Calculated properties

formula & symmetry & system & functional & remark & result & experiment \\
\hline
Ag(110) & - & 17.6 Å thick layer & DFT-LDA & - & density of states within about 0.2 eV of the Fermi energy 0.282 states/eV per atom & - \\
HgCd$_{2}$S$_{2}$Se & P3m1, trigonal & Cu atom occupying a Cd lattice site (next to 4 S), substituted fraction x = 1/8 & PBE+U & doubtful & M$_{tot}$ per cell 0.448 μ_B; largest local magnetic moment (spin contribution) 0.074 μ_B & - \\
ordered W$_{0.5}$Mo$_{0.5}$Te$_{2}$ & Pmn2$_{1}$, orthorhombic & sheet, 2 ML & PBE+D3(BJ) & - & average nearest-neighbor distance ⟨d$_{NN}$⟩ 2.740 angstrom; geometric thickness (center to center of the outermost atoms) 10.98 angstrom; mean interlayer spacing ⟨d⟩ 6.826 angstrom & - \\
KInTe$_{2}$ & I4/mcm, tetragonal & - & PET-MAD-S 1.6 (machine-learned potential) & - & volume per atom 35 Å^3/atom & volume 33.53 Å³/atom (diffraction) \\
SnSTe & - & sheet & HSE & - & theoretical energy band gap 0.0 eV & - \\
W$_{4}$Mo$_{3}$(110) & I4/mmm, tetragonal & 6.7 Å thick layer & EAM (force field) & - & surface energy γ 2.4 J/m2 & - \\
Pt3CoSi4 & P21/m & - & r²SCAN & - & volume per atom 14 Å^3/atom & - \\
ordered Ge$_{0.5}$Si$_{4.5}$C & Pm, monoclinic & neutral interstitial Cu, 24-atom supercell, referenced to the pure elements & MACE-MPA-0 (machine-learned potential) & - & E$_{f}$ 1.2 eV & - \\
Fe$_{3}$Ni$_{2}$(10$\bar{1}$1) & R$\bar{3}$m, rhombohedral & 9.9 Å thick layer & WC & - & theoretical energy band gap 0.0 eV & - \\
ordered Ge$_{0.1}$Si$_{0.9}$ & Cm, monoclinic & P atom occupying a Si lattice site (site 8 of 9), substituted fraction x = 1/27 & GFN1-xTB (tight binding) & - & theoretical maximum bandgap in the neighbourhood of the Fermi energy 0.494 eV; theoretical HOMO-LUMO gap 0.000 eV & - \\
FeNiAl$_{2}$ & Fm$\bar{3}$m, cubic & - & GGA-PBEsol & - & net spin moment 0.0 μ_B/atom & - \\
Al$_{2}$NP & P3m1, trigonal & Cd atom occupying an Al lattice site (4-fold site), 5.56% Cd substitution & GGA-PBE & - & lattice parameter along the a axis 3.469 angstrom; unit cell dimension c 5.903 angstrom; average distance from the dopant atom to the nearest neighboring atom 2.218 angstrom; volumetric strain based on volume per atom 0.675 % & - \\
ordered Ge$_{1.5}$Si$_{1.5}$N$_{4}$ & Cc, monoclinic & - & SevenNet-0 (machine-learned potential) & - & compression modulus 182 GPa & - \\
Ir2Pd2GeSi & P3m1 & (11-20) surface, 4.1 Å film & DFT-LDA & - & work function 5.1 eV & - \\
In6SbAs4P & Cm & - & GGA-PBEsol & - & lattice parameter along the a axis 7.479 angstrom; unit-cell parameter b 12.95 angstrom; unit cell dimension c 7.108 angstrom & - \\
ordered Sn$_{0.2}$Ge$_{0.8}$Te & Cm, monoclinic & - & MACE-MPA-0 (machine-learned potential) & - & compression modulus 29 GPa & - \\
YCoGa5 & P4/mmm & Fe substituting for Co, 1 in 4 & r2SCAN+rVV10 & - & substitution energy 0.7 eV & - \\
TiNbRu$_{2}$(110) & P4/mmm, tetragonal & 8.7 Å thick layer & GGA-PBEsol & doubtful: it includes the strain energy of another functional's geometry & surface energy γ 2.6 J/m2 & - \\
RuO2 & P42/mnm & - & LAK & - & density of states within about 0.4 eV of the Fermi energy 0.559 states/eV per atom & - \\
Li5Bi & R32 & neutral Bi vacancy, 24-atom cell, Bi-rich & GGA-PBEsol & doubtful: it includes the strain energy of another functional's geometry & E$_{f}$ 2.6 eV & - \\
V4GaS8 & F-43m & (001) surface, 4.9 Å film & r²SCAN & - & theoretical energy band gap 0.4 eV & bulk V4GaS8 (F-43m): band gap 0.2 eV (single crystal, 300 K, extrapolation of the optical conductivity edge) \\
TiVGe4 & F222 & (110) surface, 8.6 Å film & DFT-LDA & - & net spin moment 0.2 μ_B/atom & - \\
ordered AlP$_{0.5}$As$_{0.5}$(11$\bar{2}$0) & R$\bar{3}$m, rhombohedral & 5.5 Å thick layer & RPBE & - & work function 4.5 eV & - \\
Ca$_{3}$CdO$_{4}$(110) & P4/mmm, tetragonal & 4.8 Å thick layer & SevenNet-l3i5 (machine-learned potential) & - & surface energy γ 0.6 J/m2 & - \\
Hg2SeTe & P3m1 & (11-20) surface, 6.6 Å film & PET-OMat-S (machine-learned potential) & - & surface energy γ 0.1 J/m2 & - \\
LaIrGe3 & I4mm & (100) surface, 4.5 Å film & r²SCAN & - & density of states within about 0.2 eV of the Fermi energy 0.619 states/eV per atom & - \\
Ta2NbC3 & P-3m1 & (10-10) surface, 10.8 Å film & GGA-PBE & doubtful: it includes the strain energy of another functional's geometry & surface energy γ 3.5 J/m2 & - \\
GaInSb2 & P3m1 & (11-20) surface, 4.5 Å film & GGA-PBE & - & surface energy γ 0.3 J/m2 & - \\
monoclinic AlNbO$_{4}$(100) & - & 17.4 Å thick layer & HSE06@PBE & - & conduction band minimum below the vacuum level 3.7 eV & - \\
In$_{2}$AlSb$_{2}$As(11$\bar{2}$0) & P3m1, trigonal & 6.6 Å thick layer & GGA-PBE & - & IP 4.8 eV & - \\
CoCu3 & P4/mmm & (110) surface, 5.2 Å film & GGA-PBEsol & doubtful & density of states within about 0.2 eV of the Fermi energy 0.735 states/eV per atom & - \\
Ag$_{3}$Cu$_{2}$AuIn$_{2}$ & Pmm2, orthorhombic & - & DFT-LDA & - & theoretical energy band gap 0.0 eV & - \\